Computed values

We ran PET-MAD-S 1.6 (machine-learned potential) on ZrNbAl in P4/nmm and found that its cell volume per atom is 19.8 Å³ per atom. When LaSc2Si in Cmcm is calculated with r2SCAN, the cell volume per atom is 25.4 Å³ per atom. We ran r2SCAN on KCuC2 in P4/mmm and found that its cell volume per atom is 22.3 Å³ per atom. As measured, KCuC2 (P42/mmc) has a volume of 22.92 Å³/atom (diffraction). We ran PET-OMat-S (machine-learned potential) on TaNbCo in P4/mbm (1 + 1 superlattice) and found that its cell volume per atom is 15.6 Å³ per atom.